DFT results

formula & method & cell volume per atom [Å³/atom] & lab value \\
\hline
millerite (nickel monosulfide) & SevenNet-l3i5 (machine-learned potential) & 13.8 & volume = 13.96 Å³/atom (diffraction) \\